Computed values

compound  space group  case  theory  remark  volume [Å³/atom]  expt.
LuAuSSe  C2/m  -  PBEsol  -  22.8  -
URuGa5  P4/mmm  +0.8% uniaxial strain along [001]  PBEsol  -  17.6  -
AuPd3  Cmmm  -  PET-OMat-S (machine-learned potential)  -  15.9  -
D022 VAl3  -  under biaxial strain of -1% in the (110) plane  HSE06  -  14.1  -
KHg2PSe4  I222  -  r2SCAN  -  28.1  -
Nb2O5  Pmma  +1% biaxial strain in the (001) plane  MACE-MPA-0 (machine-learned potential)  -  13.3  unstrained Nb2O5 (C2/c): volume 11.91 Å³/atom (diffraction)
NaAlAsH  P63mc  -  r2SCAN  -  18.6  -
Ag4Sn  C2/m  under biaxial strain of +1.2% in the (100) plane  MACE-MPA-0 (machine-learned potential)  -  19.3  -
Ba2Pb4HfO8  I4/mmm  -  SevenNet-l3i5 (machine-learned potential)  -  19.6  -
BiSb3P4S4  P1  -  r2SCAN+D3(BJ)  -  26.5  -
IrCoRhAl4  Amm2  under biaxial strain of +1% in the (001) plane  r2SCAN  -  14.3  -
Mn6GaGe  P4/mmm  under biaxial strain of -1% in the (100) plane  PET-OMat-S (machine-learned potential)  -  12.1  -
InBiS2  C2/c  -  MACE-MPA-0 (machine-learned potential)  -  26.0  -
KInBiH  P3m1  -  PET-OMat-S (machine-learned potential)  -  30.7  -
Li4HfS4  I-42m  -  HSE06  -  21.8  -
Sc2SbTe  R-3m  -  PBEsol  -  24.6  -
NbMoSi2C4  P3m1  -  PBEsol  -  11.8  -
GeTiO3  Amm2  -  MACE-MPA-0 (machine-learned potential)  -  12.5  -
Mn3Co2PtNi2  Fmm2  -2.4% biaxial strain in the (001) plane  PBEsol  doubtful  11.2  -
Ca2CrSbO6  C2/m  spins parallel  optPBE-vdW  -  11.9  -
CdZr3N  Cmcm  -  PBEsol  -  17.8  -
ordered Cd0.25Mg0.75Se  Pmm2  -  MACE-MPA-0 (machine-learned potential)  -  27.8  -
Ti2SnPtS8  P2/m  under biaxial strain of +1% in the (001) plane  r2SCAN+D3(BJ)  -  20.4  -
Ti2V3Cu  R-3m  -  HSE06  -  14.2  -